Calculated properties

Task: estimate the r²SCAN+rVV10 result for BaSr2MnSe4 (space group Cmcm).
Answer: gap slope with pressure -51.5 meV/GPa, theoretical gap slope with log volume 2.21 eV, theoretical least direct gap slope with log volume 2.59 eV, log moment slope with log volume 0.09 and hydrostatic bulk modulus 42.9 GPa

Q: What does r²SCAN+U give for Nd2CoPtO6 (space group P21/c) (remark: 4f levels left out; 4f moments left out)?
A: The gap slope with pressure is 6.8 meV/GPa, the theoretical gap slope with log volume is -1.23 eV, the theoretical least direct gap slope with log volume is -2.54 eV, the log moment slope with log volume is 0.08 and the hydrostatic bulk modulus is 180 GPa.

Q: What does r²SCAN give for trigonal LaYP2O8 (space group P-3m1)?
A: The gap slope with pressure is 62.3 meV/GPa, the theoretical gap slope with log volume is -6.88 eV, the theoretical least direct gap slope with log volume is -6.95 eV and the hydrostatic bulk modulus is 110 GPa.

Q: What does r²SCAN give for CsBeAsO4 (space group Pna21)?
A: The gap slope with pressure is 64.8 meV/GPa, the theoretical gap slope with log volume is -3.55 eV, the theoretical least direct gap slope with log volume is -3.55 eV and the hydrostatic bulk modulus is 54.8 GPa.

Task: estimate the r²SCAN result for tetragonal MoY2O6 (space group I4_1/acd).
Answer: gap slope with pressure -49.5 meV/GPa, theoretical gap slope with log volume 6.06 eV, theoretical least direct gap slope with log volume 5.45 eV and hydrostatic bulk modulus 122 GPa

Q: What does r²SCAN+rVV10 give for tetragonal TiBa4P4 (space group P4_2/nmc)?
A: The gap slope with pressure is -26.2 meV/GPa, the theoretical gap slope with log volume is 1.16 eV, the theoretical least direct gap slope with log volume is 1.17 eV and the hydrostatic bulk modulus is 44.3 GPa.

Task: estimate the r²SCAN+U result for MgMn2WO6 (space group P21/c).
Answer: gap slope with pressure -13.0 meV/GPa, theoretical gap slope with log volume 2.07 eV, theoretical least direct gap slope with log volume 2.40 eV, log moment slope with log volume 0.09 and hydrostatic bulk modulus 159 GPa

Task: estimate the r²SCAN result for orthorhombic ScAsTe (space group Pnma).
Answer: gap slope with pressure 2.8 meV/GPa, theoretical gap slope with log volume -0.20 eV, theoretical least direct gap slope with log volume -0.89 eV and hydrostatic bulk modulus 72.9 GPa

Task: estimate the r²SCAN+rVV10 result for monoclinic AlTe2 (space group C2/m).
Answer: gap slope with pressure -117 meV/GPa, theoretical gap slope with log volume 1.74 eV, theoretical least direct gap slope with log volume 0.72 eV and hydrostatic bulk modulus 14.9 GPa

Task: estimate the r²SCAN result for monoclinic BaSi2O4(OH)2·2H2O (space group P2_1/c).
Answer: gap slope with pressure 96.8 meV/GPa, theoretical gap slope with log volume -4.19 eV, theoretical least direct gap slope with log volume -4.19 eV and hydrostatic bulk modulus 43.3 GPa

Task: estimate the r²SCAN result for layered antiperovskite Na4OI2.
Answer: gap slope with pressure 145 meV/GPa, theoretical gap slope with log volume -3.39 eV, theoretical least direct gap slope with log volume -3.39 eV and hydrostatic bulk modulus 23.5 GPa
In the lab, it shows a bulk modulus of 52 GPa (tetragonal).

Task: estimate the r²SCAN result for orthorhombic Er2EuS4 (space group Pnma) (remark: 4f levels left out; 4f moments left out).
Answer: gap slope with pressure -22.9 meV/GPa, theoretical gap slope with log volume 1.48 eV, theoretical least direct gap slope with log volume 1.48 eV, log moment slope with log volume 0.03 and hydrostatic bulk modulus 64.8 GPa

Q: What does r²SCAN give for orthorhombic NbInBi2O7 (space group Imma)?
A: The gap slope with pressure is -12.0 meV/GPa, the theoretical gap slope with log volume is 1.89 eV, the theoretical least direct gap slope with log volume is 1.89 eV and the hydrostatic bulk modulus is 158 GPa.

Q: What does r²SCAN+rVV10 give for PdSnTe3 (space group C2/m)?
A: The gap slope with pressure is -178 meV/GPa, the theoretical gap slope with log volume is 3.94 eV, the theoretical least direct gap slope with log volume is 2.39 eV and the hydrostatic bulk modulus is 22.1 GPa.

Q: What does r²SCAN give for Ba8In8O19 (space group Cm)?
A: The gap slope with pressure is 47.7 meV/GPa, the theoretical gap slope with log volume is -4.59 eV and the hydrostatic bulk modulus is 96.1 GPa.

Task: estimate the r²SCAN+rVV10 result for orthorhombic InSr3P3 (space group Pnma).
Answer: gap slope with pressure -28.8 meV/GPa, theoretical gap slope with log volume 1.29 eV, theoretical least direct gap slope with log volume 1.29 eV and hydrostatic bulk modulus 44.8 GPa

Q: What does r²SCAN+U give for monoclinic NbCoCa2O6 (space group P2_1/c)?
A: The gap slope with pressure is 10.1 meV/GPa, the theoretical gap slope with log volume is -1.95 eV, the theoretical least direct gap slope with log volume is -2.03 eV and the hydrostatic bulk modulus is 193 GPa.

Q: What does r²SCAN give for RbH3P2O6 (space group P-1)?
A: The gap slope with pressure is 182 meV/GPa, the theoretical gap slope with log volume is -3.76 eV, the theoretical least direct gap slope with log volume is -2.32 eV and the hydrostatic bulk modulus is 20.7 GPa.

Task: estimate the r²SCAN+rVV10 result for trigonal AgErP2Se6 (space group P-31c) (remark: 4f levels left out).
Answer: gap slope with pressure -71.9 meV/GPa, theoretical gap slope with log volume 1.70 eV, theoretical least direct gap slope with log volume 1.14 eV and hydrostatic bulk modulus 23.7 GPa

Task: estimate the r²SCAN+rVV10 result for triclinic C11H8IN3O (space group P-1).
Answer: gap slope with pressure -135 meV/GPa, theoretical gap slope with log volume 1.72 eV, theoretical least direct gap slope with log volume 1.66 eV and hydrostatic bulk modulus 12.8 GPa

Task: estimate the r²SCAN+U result for rhombohedral CoSnB2O6 (space group R-3).
Answer: gap slope with pressure 21.6 meV/GPa, theoretical gap slope with log volume -3.50 eV, theoretical least direct gap slope with log volume 0.03 eV, log moment slope with log volume -0.01 and hydrostatic bulk modulus 162 GPa

Task: estimate the r²SCAN result for rhombohedral RhSmSr3O6 (space group R-3c) (remark: 4f levels left out).
Answer: gap slope with pressure 13.0 meV/GPa, theoretical gap slope with log volume -1.49 eV, theoretical least direct gap slope with log volume -1.66 eV and hydrostatic bulk modulus 115 GPa

Task: estimate the r²SCAN result for tetragonal CuSrTeF (space group P4/nmm).
Answer: gap slope with pressure -19.5 meV/GPa, theoretical gap slope with log volume 1.09 eV, theoretical least direct gap slope with log volume 1.09 eV and hydrostatic bulk modulus 56.1 GPa

Task: estimate the r²SCAN+U result for triclinic TiNaSi2O6 (space group P-1).
Answer: gap slope with pressure -18.7 meV/GPa, theoretical gap slope with log volume 2.17 eV, log moment slope with log volume 0.20 and hydrostatic bulk modulus 116 GPa
Measurements on TiNaSi2O6 (C2/c) find a bulk modulus of 115.9 GPa (single crystal, high-pressure single-crystal X-ray diffraction).

Q: What does r²SCAN+rVV10 give for monoclinic C4H12N14O2 (space group P2_1/c)?
A: The gap slope with pressure is -31.1 meV/GPa, the theoretical gap slope with log volume is 0.57 eV and the hydrostatic bulk modulus is 18.3 GPa.

Task: estimate the r²SCAN+rVV10 result for monoclinic AuAgCl4 (space group C2/c).
Answer: gap slope with pressure -105 meV/GPa, theoretical gap slope with log volume 2.03 eV, theoretical least direct gap slope with log volume 2.03 eV and hydrostatic bulk modulus 19.4 GPa

Task: estimate the r²SCAN result for SrRh2F11 (space group I4/mcm).
Answer: gap slope with pressure -6.5 meV/GPa, theoretical gap slope with log volume 0.31 eV, theoretical least direct gap slope with log volume 0.21 eV, log moment slope with log volume 0.03 and hydrostatic bulk modulus 47.9 GPa

Task: estimate the r²SCAN result for monoclinic ZnCu2SiS4 (space group Pc).
Answer: gap slope with pressure 63.9 meV/GPa, theoretical gap slope with log volume -5.49 eV, theoretical least direct gap slope with log volume -5.49 eV and hydrostatic bulk modulus 85.9 GPa

Task: estimate the r²SCAN result for monoclinic TaLaRa2O6 (space group C2/m).
Answer: gap slope with pressure 12.5 meV/GPa, theoretical gap slope with log volume -1.62 eV, theoretical least direct gap slope with log volume -3.03 eV and hydrostatic bulk modulus 130 GPa

Task: estimate the r²SCAN result for orthorhombic LiB13C2 (space group Imma).
Answer: gap slope with pressure 0.3 meV/GPa, theoretical gap slope with log volume -0.06 eV, theoretical least direct gap slope with log volume 0.63 eV and hydrostatic bulk modulus 206 GPa

Task: estimate the r²SCAN+rVV10 result for tetragonal GaInAg2Te4 (space group I-4).
Answer: gap slope with pressure 64.0 meV/GPa, theoretical gap slope with log volume -3.00 eV, theoretical least direct gap slope with log volume -3.00 eV and hydrostatic bulk modulus 46.9 GPa

Task: estimate the r²SCAN result for triclinic Mo2FeSe4 (space group P-1).
Answer: gap slope with pressure -25.6 meV/GPa, theoretical gap slope with log volume 1.29 eV, theoretical least direct gap slope with log volume 1.29 eV and hydrostatic bulk modulus 50.4 GPa